tetragonal Zr-Pt-In-Ga compound Zr4PtIn2Ga in I4mm, no. 107 was studied in HSE06, where its theoretical E_gap equals 0.00 eV.
tetragonal BeZn3Te4 (beryllium zinc telluride) in I-42m, no. 121 was studied in rVV10, where its theoretical E_gap equals 1.71 eV.
Within PBEsol, cubic YbSe (ytterbium selenide) in Pm-3m, no. 221 (same cell size and shape as PuSe) (remark: doubtful) is found to have a theoretical E_gap of 0.00 eV. As measured, unstrained YbSe (Fm-3m) has a band gap of 1.45 eV (upper end of a quoted experimental range).
orthorhombic GaO (gallium oxide) in Imm2, no. 44 was studied in HSE12s, where its theoretical E_gap equals 2.89 eV.
MnPd5As in P4/mmm (-2% biaxial strain in the (001) plane) was studied in r²SCAN (remark: not the ground state), where its theoretical E_gap equals 0.00 eV.
monoclinic C6H18Cl4P2Si in P21/c, no. 14 (at a pressure of 1 GPa) was studied in HSE06+D3, where its theoretical E_gap equals 5.65 eV.
Within r²SCAN, monoclinic BaSr3Sc2O6 (barium strontium scandium oxide) in C2, no. 5 is found to have a theoretical E_gap of 0.00 eV.
Within HLE17, orthorhombic In2Se (indium selenide) in Pnnm, no. 58 (at a pressure of 8 GPa) is found to have a theoretical E_gap of 0.00 eV.
Within HISS, monoclinic C8H6Se2 in P21/c, no. 14 is found to have a theoretical E_gap of 3.33 eV.
Within PBEsol, orthorhombic Y3SiN in Cmcm, no. 63 ((001)-plane biaxial strain: +0.5%) is found to have a theoretical E_gap of 0.00 eV.
tetragonal TeSe2 in P41212, no. 92 was studied in LDA, where its theoretical E_gap equals 0.42 eV.
Within LDA (VWN), HgI in I4/mmm (at 0.5 GPa) is found to have a theoretical E_gap of 1.39 eV. Experimentally, HgI (I4/mmm) has a band gap of 2.37 eV (at 300 K, by optical absorption, on a single crystal).
Within HSEsol, orthorhombic PtBr2I2 in Cmmm, no. 65 is found to have a theoretical E_gap of 0.92 eV.
monoclinic Cd2Hg3S2Te3 in Cm, no. 8 was studied in B3PW91, where its theoretical E_gap equals 0.49 eV.
trigonal In2SbTe3 in P-3m1, no. 164 was studied in r²SCAN+rVV10, where its theoretical E_gap equals 0.00 eV.
CaB2F8 in P-3m1 (+1.6% biaxial strain in the (0001) plane, other dimensions held) was studied in LDA (remark: doubtful: it relaxed to a cell whose proportions differ from the given one's by over 8%), where its theoretical E_gap equals 7.71 eV.